Simulation summary

Compound & Space group & System & measured & Method & Remark & Result \\
\hline
SnTiF₈ & Cmmm, #65 & - & - & vdW-DF-cx & - & enthalpy of formation -2.92 eV atom⁻¹ \\
CoPtOSe & R3m, #160 & - & - & PET-OMAD-S (machine-learned potential) & - & C44 6.13 GPa; Poisson's ratio (Hill) 0.417 \\
ZnCdTe₂ & P3m1, #156 & - & - & r2SCAN & - & unit cell dimension a 4.460 Å; lattice parameter c 7.394 Å \\
Cu₃PtNi₂Ir₃ & P31m, #157 & - & - & PBEsol & doubtful: it includes the strain energy of another functional's geometry & energy relative to the composition-weighted average of IrNiCu and IrPtCu in their P3m1 forms -17.98 meV atom⁻¹ \\
Sb₄Se₃Te₃ (010) & C2/m, #12 & 6.2 Å thick & - & LDA & - & work function φ 4.84 eV \\
BiSbSeS₂ & - & ultrathin sheet & - & HSE06 & - & calculated energy band gap 1.17 eV \\
GeSiO₄ & C2, #5 & - & - & RPBE & doubtful: it includes the strain energy of another functional's geometry & enthalpy of formation -1.97 eV atom⁻¹ \\
ZnTe & F-43m & (110) surface, 8.6 Å film & ionisation energy 5.76 eV ((110) face) & SCAN & - & E_vac − E_VBM 5.35 eV \\
AlCuAg (100) & I4mm, #107 & 4.7 Å thick & - & PBE & - & E_surf 1.23 J m-2 \\
CuKS₂ (100) & Cmcm, #63 & 10.8 Å thick & - & PBEsol+D3(BJ) & - & electron affinity (EA) 4.23 eV \\
Li₆AsPO₈ & Pm, #6 & - & - & MACE-MPA-0+D3(BJ) (machine-learned potential) & - & Debye temperature from elastic constants 585.2 K \\
Ta₂TiSi₆ (001) & C222, #21 & 13.1 Å thick & - & MACE-MPA-0 (machine-learned potential) & - & E_surf 1.98 J m-2 \\